DFT results

- MnCoOS (Cm): TPSS maximum site-projected spin moment 3.757 Bohr magnetons
- rhombohedral NiCO3 (R-3c), +3% shear strain between [11-20] and [1-100]: DFT (PBEsol) maximum site-projected spin moment 1.508 Bohr magnetons, strain energy per atom 2.481 meV atom⁻¹, shear stress τ 3.018 GPa [experiment: NiCO3 (R-3c): ordered moment 1.9 μB (for Ni, at 4.5 K, by neutron diffraction, on a powder)]
- Heusler Co2FeGe (Fm-3m): LAK maximum site-projected spin moment 3.121 Bohr magnetons
- tetragonal Sr2Cu3O4Cl2 (I4/mmm): hybrid DFT (HSE06) maximum site-projected spin moment 0.753 Bohr magnetons [experiment: ordered moment 0.8 μB (single crystal, for Cu, 10 K, neutron diffraction)]
- Li2La2Cr3O10 (Immm): DFT (r2SCAN) maximum site-projected spin moment 2.060 Bohr magnetons
- monoclinic NaCr3O2F6 (P21/c): DFT (r2SCAN) maximum site-projected spin moment 2.870 Bohr magnetons
- MnBr2, sheet, +1% biaxial strain in its plane: r2SCAN0 maximum site-projected spin moment 4.624 Bohr magnetons
- manganochromite (MnCr2O4), on the lattice of CuCr2O4: revTPSS maximum site-projected spin moment 4.216 Bohr magnetons
- tetragonal Tl2MnGeTe4 (I-42m): DFT (PBE) maximum site-projected spin moment 3.970 Bohr magnetons
- tetragonal CuNiInF6 (P42nm): PBE+U maximum site-projected spin moment 1.830 Bohr magnetons
- orthorhombic CoSO4 (Cmcm), at 4.5 GPa: DFT (r2SCAN) maximum site-projected spin moment 2.566 Bohr magnetons [experiment: CoSO4 (CrVO4 type, Cmcm) at ambient pressure: ordered moment 3.3 μB (for Co)]
- orthorhombic YCrB4 (Pbam): DFT (PBE) maximum site-projected spin moment 1.030 Bohr magnetons
- monoclinic Ag2Cr9O19 (C2/m): PBE+U maximum site-projected spin moment 2.750 Bohr magnetons
- orthorhombic PbRuO4 (Cmmm), at 12 GPa: TPSS maximum site-projected spin moment 1.357 Bohr magnetons
- orthorhombic Rb2MnSe2 (Ibam): DFT (PBE) maximum site-projected spin moment 4.178 Bohr magnetons
- orthorhombic LaYCo10 (Pmmm): DFT (PBE) maximum site-projected spin moment 1.550 Bohr magnetons
- MnCl3, sheet, on the lattice of TiCl3: hybrid DFT (HSE06) maximum site-projected spin moment 4.067 Bohr magnetons
- orthorhombic Ca2CuFe2O5 (Cmmm): DFT (r2SCAN) maximum site-projected spin moment 3.530 Bohr magnetons
- MnCo6Pt (P4/mmm), +1.5% biaxial strain in the (100) plane: DFT (PBE) maximum site-projected spin moment 2.129 Bohr magnetons
- triclinic BaYFe4O7 (P1): DFT (r2SCAN) maximum site-projected spin moment 3.880 Bohr magnetons
- monoclinic Li3SbNi2O6 (C2/m), C2/m order with 67% unlike pairs: DFT (PBE) maximum site-projected spin moment 1.541 Bohr magnetons [experiment: Li3SbNi2O6 (C2/m): ordered moment 1.62 μB (for Ni, at a low temperature, by neutron diffraction, on a powder)]
- orthorhombic Fe2GaO4 (Imma), +2.4% biaxial strain in the (001) plane, other dimensions held: DFT (PBE) maximum site-projected spin moment 3.348 Bohr magnetons, strain energy per atom 12.70 meV atom⁻¹, average in-plane stress (σ_xx + σ_yy)/2 (tensile > 0) 7.421 GPa
- Bi2FeAlO6 (C2/m): LAK (remark: doubtful) maximum site-projected spin moment 2.484 Bohr magnetons
- tetragonal KNaFeF4 (I4mm), at 3 GPa: PBE0 maximum site-projected spin moment 3.385 Bohr magnetons
- MnBiSbS4, nanosheet: DFT (PBEsol) maximum site-projected spin moment 4.123 Bohr magnetons
- orthorhombic MnAl2Te4 (Fmm2): AM05+U maximum site-projected spin moment 4.497 Bohr magnetons
- monoclinic KFeS2 (C2/c): DFT (PBE) maximum site-projected spin moment 2.497 Bohr magnetons [experiment: ordered moment 2.43 μB (for Fe, moment 13 deg from chain axis)]
- rhombohedral MgNiTi2O6 (R3), -1% biaxial strain in the (0001) plane: PBEsol+U maximum site-projected spin moment 1.738 Bohr magnetons
- rhombohedral LaSc2RuO6 (R3), +4.5% shear strain between [0001] and [1-100]: HSE06+D3(BJ)-ATM maximum site-projected spin moment 0.641 Bohr magnetons
- orthorhombic LiAlMnO4 (Pnma): DFT (r2SCAN) maximum site-projected spin moment 2.890 Bohr magnetons
- hexagonal Zr3Mn3Ge2Si (P-62m): DFT (PBE) maximum site-projected spin moment 2.740 Bohr magnetons
- inverse Heusler Mn2CoAl, +2.4% biaxial strain in the (001) plane: DFT (PBE) (remark: doubtful) maximum site-projected spin moment 2.501 Bohr magnetons